Simulation summary

MoSbZn (I4mm); r2SCAN+D3(BJ)+SOC; V/N 17 Å³/atom
BaMoSe$_{4}$ (I4$_{1}$/a); r²SCAN; V/N 32 Å³/atom
NiSe$_{2}$ (P$\bar{3}$m1), +2.4% biaxial strain in the (0001) plane; rVV10; V/N 19 Å³/atom; vs lab value: unstrained NiSe2 (Pa-3): volume = 17.65 Å³/atom (diffraction)
K2GaCl5 (I4mm); GGA-PBEsol; V/N 29 Å³/atom
Ba2ZnGa (P4/mmm); r²SCAN; V/N 34 Å³/atom
ordered Sr$_{0.5}$Ca$_{0.5}$ZnSn (P3m1); PET-OMAD-S (machine-learned potential); V/N 24 Å³/atom
In2AsBi (I-42d, No. 122); LC-ωPBE; V/N 31 Å³/atom
ordered Ge$_{3}$Mo$_{0.5}$W$_{0.5}$Co$_{2}$ (I4/mmm); PET-OMat-S (machine-learned potential); V/N 13 Å³/atom